Calculated properties

Task: estimate the PBE result for CaFe3O5 (calcium iron oxide) in No. 63.
Answer: V/N 11 A^3/atom
Experiment gives it a volume of 10.62 Å³/atom (diffraction).

Task: estimate the r²SCAN+rVV10 result for MgPdBr6 (magnesium palladium bromide) in No. 43.
Answer: V/N 28 A^3/atom